Computed values

| Formula | Symmetry | System | experimental value | Method | Remark | Result |
|---|---|---|---|---|---|---|
| PtCu8 intermetallic | I4/mmm, No. 139 | - | - | GFN1-xTB (tight binding) | - | mean atomic volume 14.2 A^3/atom |
| InSeBr | P3m1, No. 156 | - | - | r2SCAN+D3(BJ) | - | formation energy per atom -0.93 eV per atom |
| SrZrSeO6 | P312 | - | - | PET-OMat-S (machine-learned potential) | without LO-TO splitting | maximum zone-center phonon frequency (no LO-TO splitting) 656 cm-1 |
| Hf4CoP (hafnium cobalt phosphide) | P4/mcc, No. 124 | uniaxially strained by -1.5% along [001] | - | PBEsol | - | D(E) averaged from about 0.4 eV below to about 0.4 eV above EF 0.916 states/eV per atom; stress along the uniaxial loading direction (positive for tension) -2.808 GPa |
| Cd3In2Al intermetallic | Cmmm, No. 65 | -1.2% equibiaxial strain in (001) | - | PBEsol | - | D(E) averaged from about 0.2 eV below to about 0.2 eV above EF 0.367 states/eV per atom; average in-plane normal stress (+ tensile, − compressive) -1.262 GPa |
| B2SbAs | Cm, No. 8 | - | - | PBEsol | doubtful | average electron effective mass 0.29 m₀ |
| SnSi5CGe5 | P3m1 | - | - | PBEsol | - | mean atomic volume 20.4 A^3/atom |
| BaAg2GeSe4 | I-42m, No. 121 | using the BaAg2SiSe4 cell parameters | - | PBEsol | - | D(E) averaged from about 0.2 eV below to about 0.2 eV above EF 0.015 states/eV per atom |
| MgBi2O4 (magnesium bismuth oxide) | C2/m, No. 12 | P = 1.5 GPa | - | PBEsol | - | average electron effective mass 0.71 m₀ |
| Sn2ZrGe3Se12 | P1 | - | - | MACE-MPA-0 (machine-learned potential) | without LO-TO splitting | maximum zone-center phonon frequency (no LO-TO splitting) 260 cm-1 |
| Sc2CoSi2 (scandium cobalt silicide) | C2/m, No. 12 | - | - | PBE | - | maximum local spin moment 0.000 Bohr magnetons |
| Sb3AlN2As2 | P3m1, No. 156 | - | - | r2SCAN+SOC | - | mean atomic volume 23.5 A^3/atom |
| AgCo4Ni3 intermetallic | C2/m, No. 12 | - | - | PBEsol | - | formation energy per atom 0.18 eV per atom |
| In5GaP5Sb | Pmm2 | - | - | GFN1-xTB (tight binding) | - | mean atomic volume 26.7 A^3/atom |
| γ-MnS | - | P = 1 GPa | - | HSE06 | not the ground state; doubtful | computed band gap Eg 1.79 eV |
| V3Pb | Cmcm | - | - | r2SCAN | - | calculated density 9.364 g/cm3; average distance from each atom to its closest neighbor 2.514 Å; lattice parameter a 6.015 Å; lattice parameter b 9.571 Å; c 4.436 Å; mean Pb-site bond distance (CN = 14) 3.033 Å |
| Pt3In intermetallic | I4/mmm, No. 139 | uniaxially strained by +1.6% along [110] | unstrained Pt3In (Cu3Au type, Pm-3m): band gap 0 eV (a metal, no gap) | HSE06 | - | computed band gap Eg 0.00 eV |
| ZnIn4P4Se | R3m, No. 160 | +2.4% equibiaxial strain in (0001) | - | HSE06 | - | εzz (z normal to the (0001) plane) -1.334 % |
| MgBeGe2P4 | I-4, No. 82 | - | - | HSE06 | - | computed band gap Eg 1.95 eV |
| C4O2S4 | P21/c | at 1 GPa | - | rVV10 | - | orientationally averaged effective hole mass (harmonic average) 2.518 m₀ |
| MgCdSe2 (magnesium cadmium selenide) | P-4m2, No. 115 | - | - | PBEsol | - | average electron effective mass 0.13 m₀ |
| Ir2NbVO8 (iridium niobium vanadium oxide) | Pmmm, No. 47 | - | - | PBEsol | - | net magnetization 0.05 μB/atom |
| CaOF | C2/m, No. 12 | - | - | RPA@r2SCAN | - | formation energy per atom -3.19 eV per atom |
| Lu6WO12 | R-3 | - | - | r2SCAN | - | computed band gap Eg 3.01 eV |
| InAl4N2P3 | R3m, No. 160 | - | - | HSE06 | - | formation energy per atom -0.57 eV per atom |
| Zr2TiGe6 (zirconium titanium germanide) | C222, No. 21 | - | - | PBEsol | without LO-TO splitting | maximum zone-center phonon frequency (no LO-TO splitting) 256 cm-1 |
| La2STeH2 | P-3m1 | +1% uniaxial strain along [1-100] | - | HSE06 | - | lattice parameter a 4.161 Å; c 8.156 Å; calculated density 6.003 g/cm3; average distance from each atom to its closest neighbor 2.636 Å; minimum first-shell distance around S 3.018 Å; longest S bond length in the first coordination shell 3.059 Å |
| alpha-Sr2VO4 | - | -0.75% equibiaxial strain in (001) | unstrained Sr2VO4 (I4/mmm): volume 13.22 Å³/atom (diffraction) | r2SCAN | - | mean atomic volume 13.0 A^3/atom |
| LuS2 (lutetium sulfide) | C2/m, No. 12 | - | - | HSE06 | - | lattice parameter a 8.720 Å; lattice parameter b 4.185 Å; c 7.195 Å; calculated density 6.075 g/cm3; average distance from each atom to its closest neighbor 2.475 Å; lattice angle β of the conventional cell 95.36 degrees |
| HfZrCo2Zn2 intermetallic | Amm2, No. 38 | [010]–[100] shear strain: +1.5% | - | PET-OMat-S (machine-learned potential) | - | strain energy 0.972 meV/atom; shear stress 1.366 GPa |
| Sc2CoAs | Amm2 | - | - | r2SCAN | - | lattice parameter a 3.885 Å; lattice parameter b 3.595 Å; c 9.921 Å; calculated density 5.364 g/cm3; average distance from each atom to its closest neighbor 2.594 Å; minimum first-shell distance around As 2.486 Å |
| SrMnSO6 | P312, No. 149 | - | - | PBEsol | - | orientationally averaged effective hole mass (harmonic average) 2.496 m₀; G_VRH 62.57 GPa; polycrystalline Young's modulus (Hill) 161.6 GPa; second-order elastic constant C11 282.1 GPa; second-order elastic constant C12 118.5 GPa; second-order elastic constant C13 63.94 GPa |